compound & space group & case & method & remark & result & observed \\
\hline
L12 Pd3Sc & #221 & - & r²SCAN+SOC & not checked against measurements & electron-phonon coupling constant λ 0.247; transport electron-phonon coupling constant λ_tr 0.269; logarithmic average phonon energy ω_log 13.1 meV & - \\
D022 Al3V & I4/mmm & D022 structure & DFT (PBEsol) & not checked against measurements & electron-phonon coupling constant λ 0.0874; transport electron-phonon coupling constant λ_tr (along a) 0.0871; transport electron-phonon coupling constant λ_tr (along c) 0.103; logarithmic average phonon energy ω_log 33.7 meV & - \\
AuGaLi2 & #216 & - & DFT (r2SCAN) & not checked against measurements & electron-phonon coupling constant λ 0.473; transport electron-phonon coupling constant λ_tr 0.472; logarithmic average phonon energy ω_log 12.7 meV & - \\
HfCo2Si2 & I4/mmm & - & DFT (r2SCAN) & not checked against measurements & electron-phonon coupling constant λ 0.222; transport electron-phonon coupling constant λ_tr (along a) 0.250; transport electron-phonon coupling constant λ_tr (along c) 0.231; logarithmic average phonon energy ω_log 21.5 meV & - \\
ruthenium metal & - & - & r²SCAN+SOC & not checked against measurements & electron-phonon coupling constant λ 0.476; transport electron-phonon coupling constant λ_tr (along a) 0.508; transport electron-phonon coupling constant λ_tr (along c) 0.480; logarithmic average phonon energy ω_log 23.6 meV & electron–phonon coupling constant = 0.47 (hcp) \\
rhodium monotelluride & #194 & - & RPBE & not checked against measurements & electron-phonon coupling constant λ 0.660; transport electron-phonon coupling constant λ_tr (along a) 0.650; transport electron-phonon coupling constant λ_tr (along c) 0.906; logarithmic average phonon energy ω_log 10.3 meV & - \\
Al6Re & Cmcm & - & DFT (PBEsol) & not checked against measurements & electron-phonon coupling constant λ 0.389; transport electron-phonon coupling constant λ_tr (along a) 0.380; transport electron-phonon coupling constant λ_tr (along b) 0.394; transport electron-phonon coupling constant λ_tr (along c) 0.437; logarithmic average phonon energy ω_log 19.9 meV & - \\
indium & #139 & - & r²SCAN+SOC & not checked against measurements & electron-phonon coupling constant λ 1.19; transport electron-phonon coupling constant λ_tr (along a) 0.981; transport electron-phonon coupling constant λ_tr (along c) 1.13; logarithmic average phonon energy ω_log 4.83 meV & electron–phonon coupling constant = 0.85 (point-contact (transport-like) lambda, free-electron model, point-contact spectroscopy) \\
TiRe & Pm-3m & - & DFT (r2SCAN) & not checked against measurements & electron-phonon coupling constant λ 0.389; transport electron-phonon coupling constant λ_tr 0.381; logarithmic average phonon energy ω_log 17.2 meV & - \\
L11 CuPt & #166 & - & r²SCAN+SOC & not checked against measurements & electron-phonon coupling constant λ 0.161; transport electron-phonon coupling constant λ_tr (along a) 0.179; transport electron-phonon coupling constant λ_tr (along c) 0.113; logarithmic average phonon energy ω_log 15.1 meV & - \\
Al2Y & #227 & - & DFT (r2SCAN) & not checked against measurements & electron-phonon coupling constant λ 0.351; transport electron-phonon coupling constant λ_tr 0.360; logarithmic average phonon energy ω_log 22.4 meV & - \\
AlCu3 & #59 & in the setting with a < b & DFT (PBEsol) & not checked against measurements & electron-phonon coupling constant λ 0.268; transport electron-phonon coupling constant λ_tr (along a) 0.251; transport electron-phonon coupling constant λ_tr (along b) 0.268; transport electron-phonon coupling constant λ_tr (along c) 0.282; logarithmic average phonon energy ω_log 18.0 meV & - \\
CrB-type calcium monosilicide & - & - & DFT (PBEsol) & not checked against measurements & electron-phonon coupling constant λ 0.253; transport electron-phonon coupling constant λ_tr (along a) 0.293; transport electron-phonon coupling constant λ_tr (along b) 0.240; transport electron-phonon coupling constant λ_tr (along c) 0.259; logarithmic average phonon energy ω_log 23.6 meV & - \\
AlLi2Rh & #216 & - & RPBE & not checked against measurements & electron-phonon coupling constant λ 0.274; transport electron-phonon coupling constant λ_tr 0.284; logarithmic average phonon energy ω_log 19.1 meV & - \\
CaNi2Si & #194 & - & RPBE & not checked against measurements & electron-phonon coupling constant λ 0.340; transport electron-phonon coupling constant λ_tr (along a) 0.337; transport electron-phonon coupling constant λ_tr (along c) 0.312; logarithmic average phonon energy ω_log 18.1 meV & - \\
scandium monogermanide & #63 & - & DFT (PBEsol) & not checked against measurements & electron-phonon coupling constant λ 0.244; transport electron-phonon coupling constant λ_tr (along a) 0.260; transport electron-phonon coupling constant λ_tr (along b) 0.247; transport electron-phonon coupling constant λ_tr (along c) 0.285; logarithmic average phonon energy ω_log 20.1 meV & - \\
Au3In & Pmmn & with the a axis shorter than b & DFT (r2SCAN) & not checked against measurements & electron-phonon coupling constant λ 0.608; transport electron-phonon coupling constant λ_tr (along a) 0.650; transport electron-phonon coupling constant λ_tr (along b) 0.696; transport electron-phonon coupling constant λ_tr (along c) 0.633; logarithmic average phonon energy ω_log 5.64 meV & - \\
NiAs-type IrSn & - & - & DFT (r2SCAN) & not checked against measurements & electron-phonon coupling constant λ 0.355; transport electron-phonon coupling constant λ_tr (along a) 0.341; transport electron-phonon coupling constant λ_tr (along c) 0.421; logarithmic average phonon energy ω_log 9.68 meV & - \\
Heusler AlCu2Zr & #225 & - & RPBE & not checked against measurements & electron-phonon coupling constant λ 0.363; transport electron-phonon coupling constant λ_tr 0.419; logarithmic average phonon energy ω_log 12.1 meV & - \\
body-centered cubic metallic lithium & - & - & RPBE & not checked against measurements & electron-phonon coupling constant λ 0.417; transport electron-phonon coupling constant λ_tr 0.480; logarithmic average phonon energy ω_log 16.2 meV & Li (phase not stated): electron–phonon coupling constant = 0.41 (empirical, from tunnelling, Tc and specific heat) \\
Ge2LuNi2 & #139 & - & DFT (PBEsol) & not checked against measurements & electron-phonon coupling constant λ 0.479; transport electron-phonon coupling constant λ_tr (along a) 0.563; transport electron-phonon coupling constant λ_tr (along c) 0.506; logarithmic average phonon energy ω_log 12.0 meV & - \\
NbRh3 & #194 & - & DFT (r2SCAN) & not checked against measurements & electron-phonon coupling constant λ 0.292; transport electron-phonon coupling constant λ_tr (along a) 0.282; transport electron-phonon coupling constant λ_tr (along c) 0.297; logarithmic average phonon energy ω_log 21.2 meV & - \\
B20 rhodium silicide & #198 & - & r²SCAN+SOC & not checked against measurements & electron-phonon coupling constant λ 0.122; transport electron-phonon coupling constant λ_tr 0.121; logarithmic average phonon energy ω_log 24.1 meV & - \\
α-BiLi & - & - & r²SCAN+SOC & not checked against measurements & electron-phonon coupling constant λ 0.696; transport electron-phonon coupling constant λ_tr (along a) 0.825; transport electron-phonon coupling constant λ_tr (along c) 0.690; logarithmic average phonon energy ω_log 7.64 meV & electron–phonon coupling constant = 0.66 (by McMillan's formula, inverted McMillan formula) \\
ScRuSi & Pnma & - & RPBE & not checked against measurements & electron-phonon coupling constant λ 0.632; transport electron-phonon coupling constant λ_tr (along a) 0.639; transport electron-phonon coupling constant λ_tr (along b) 0.657; transport electron-phonon coupling constant λ_tr (along c) 0.659; logarithmic average phonon energy ω_log 17.9 meV & - \\
ScCu2 & I4/mmm & - & RPBE & not checked against measurements & electron-phonon coupling constant λ 0.205; transport electron-phonon coupling constant λ_tr (along a) 0.234; transport electron-phonon coupling constant λ_tr (along c) 0.200; logarithmic average phonon energy ω_log 14.9 meV & - \\
AlB2-type scandium diboride & - & - & DFT (r2SCAN) & not checked against measurements & electron-phonon coupling constant λ 0.318; transport electron-phonon coupling constant λ_tr (along a) 0.366; transport electron-phonon coupling constant λ_tr (along c) 0.363; logarithmic average phonon energy ω_log 53.5 meV & - \\
Al2IrLi & #225 & - & DFT (PBEsol) & not checked against measurements & electron-phonon coupling constant λ 0.442; transport electron-phonon coupling constant λ_tr 0.441; logarithmic average phonon energy ω_log 16.9 meV & - \\
L21 AlCu2Sc & - & - & DFT (PBEsol) & not checked against measurements & electron-phonon coupling constant λ 0.306; transport electron-phonon coupling constant λ_tr 0.318; logarithmic average phonon energy ω_log 14.8 meV & - \\
Nb2AlC MAX phase & P63/mmc & - & DFT (r2SCAN) & not checked against measurements & electron-phonon coupling constant λ 0.350; transport electron-phonon coupling constant λ_tr (along a) 0.370; transport electron-phonon coupling constant λ_tr (along c) 0.343; logarithmic average phonon energy ω_log 26.6 meV & - \\
ordered PtCd0.5Zn0.5 & #123 & - & r²SCAN+SOC & not checked against measurements & electron-phonon coupling constant λ 0.155; transport electron-phonon coupling constant λ_tr (along a) 0.159; transport electron-phonon coupling constant λ_tr (along c) 0.160; logarithmic average phonon energy ω_log 11.1 meV & - \\
ordered Mg0.5Cd0.5Ag & #225 & - & RPBE & not checked against measurements & electron-phonon coupling constant λ 0.325; transport electron-phonon coupling constant λ_tr 0.320; logarithmic average phonon energy ω_log 8.22 meV & - \\